| formula | symmetry | method | result | expt. |
|---|---|---|---|---|
| beta-NiS | - | PBEsol+DMFT at 600 K with a fixed double counting | proportion of states on the magnetic ions at the poorer edge of the DMFT band gap, defined as 0 if the gap is absent or set by a broad band 0.0 % | - |
| mercury aluminum chromium fluoride Hg₂AlCrF₅ | Cmmm, No. 65 | r²SCAN+U | net magnetic moment μ 0.00 Bohr magnetons per atom | - |
| Lu₃HfIr₄ intermetallic | Im3̄m, No. 229 | PBE | net magnetic moment μ 0.00 Bohr magnetons per atom | - |
| Ag2O | R-3m | PBE | V/N 14.7 Å³/atom | Ag2O (Pn-3m): volume 17.50 Å³/atom (diffraction) |